α-Ti (space group P63/mmc) / PBE (remark: without LO-TO splitting) / ω_max(Γ) 180 cm⁻¹
ordered AlP0.5As0.5 (space group P3m1, no. 156) / r2SCAN (remark: without LO-TO splitting) / ω_max(Γ) 469 cm⁻¹
zinc-blende InP (space group F-43m), +2.4% biaxial strain in the (001) plane / SevenNet-l3i5+D3(BJ) (machine-learned potential) (remark: without LO-TO splitting) / ω_max(Γ) 331 cm⁻¹; vs experiment: unstrained InP (zinc blende, F-43m): highest zone-centre phonon = 305 cm⁻¹ (single crystal, 300 K, Raman scattering)
BaAuInAs2 (space group P3m1, no. 156) / PBEsol (remark: without LO-TO splitting) / ω_max(Γ) 201 cm⁻¹
Pb2SnTiO6 (space group Pmm2, no. 25) / MACE-MPA-0 (machine-learned potential) (remark: without LO-TO splitting) / ω_max(Γ) 681 cm⁻¹
ordered W0.5Mo0.5N (space group P6_3/mmc, no. 194), +1.5% equibiaxial strain in (0001), other strain components zero / PBE (remark: without LO-TO splitting) / ω_max(Γ) 525 cm⁻¹
CoAg2Cu (space group Pmm2) / PET-OMat-S (machine-learned potential) (remark: without LO-TO splitting) / ω_max(Γ) 203 cm⁻¹
HfFePdSi2 (space group I-4m2, no. 119) / PET-OMat-S (machine-learned potential) (remark: without LO-TO splitting) / ω_max(Γ) 520 cm⁻¹
SnZnTe2 (space group R-3m, no. 166) / PET-OMat-S (machine-learned potential) (remark: without LO-TO splitting) / ω_max(Γ) 134 cm⁻¹
Sn3S2Se (space group P-3m1, no. 164) / PET-OMAD-S (machine-learned potential) (remark: without LO-TO splitting) / ω_max(Γ) 210 cm⁻¹
InGaP2 (space group P3m1), -1.2% biaxial strain in the (0001) plane / GFN1-xTB (tight binding) (remark: without LO-TO splitting) / ω_max(Γ) 348 cm⁻¹; vs experiment: unstrained InGaP2 (alloy, F-43m): highest zone-centre phonon = 372 cm⁻¹ (infrared transmission)
In5AlP6 (space group P3m1, no. 156) / PBEsol+D3(BJ) (remark: without LO-TO splitting) / ω_max(Γ) 442 cm⁻¹